Calculated properties

compound	space group	case	functional	remark	result	observed
ilmenite-type MgGeO<sub>3</sub>	R-3	-	optB86b-vdW	-	mean atomic volume 9.9 Å3/atom	volume 9.67 Å³/atom (diffraction)
Cu2ZnSiS4	Pmn21	-	HSE06+D3	-	mean atomic volume 17.6 Å3/atom	volume 18.26 Å³/atom (296 K, diffraction)
murdochite-type Ni<sub>6</sub>MnO<sub>8</sub>	-	-	r2SCAN+U	-	mean atomic volume 9.7 Å3/atom	volume 9.60 Å³/atom (diffraction)
orthorhombic TiAg<sub>20</sub>Au<sub>15</sub>	Pmm2	-	DFT (r2SCAN)	-	E<sub>form</sub> -0.06 eV per atom	-
tetragonal Sr<sub>5</sub>La<sub>6</sub>Nb<sub>4</sub>O<sub>24</sub>	I4<sub>1</sub>/a	(101) face	DFT (r2SCAN)	may be polar	γ<sub>surf</sub> 1.15 J/m^2	-
Y2Cu3Si	Pmm2	-	RPBE	-	ΔE_O (RPBE) -2.07 eV	-
orthorhombic Bi<sub>2</sub>MoO<sub>6</sub>	Cmce	(131) face	DFT (r2SCAN)	perhaps lowered by a distortion	γ<sub>surf</sub> 0.52 J/m^2	-
monoclinic Cd<sub>4</sub>GeS<sub>6</sub>	Cc	-	r2SCAN+rVV10	-	mass per unit volume 4.64 g cm⁻³; decomposition energy (negative if stable) -11 meV per atom; cohesive energy E<sub>c</sub> 3.23 eV per atom	density 4.57 g/cm³ (monoclinic)
CdHf4N3	P63/mmc	-	hybrid DFT (HSE06)	-	computed E<sub>gap</sub> 0.00 eV	-
orthorhombic ScNbB<sub>3</sub>	Cmcm	(131) face	DFT (r2SCAN)	-	γ<sub>surf</sub> 2.72 J/m^2	-
Zn2SnSiN4	Pmn21	(010) surface	r2SCAN+rVV10	-	γ<sub>surf</sub> 1.43 J/m^2	-
orthorhombic BaCu<sub>2</sub>Te<sub>2</sub>	Pnma	-	r2SCAN+rVV10	-	mean atomic volume 25.3 Å3/atom	-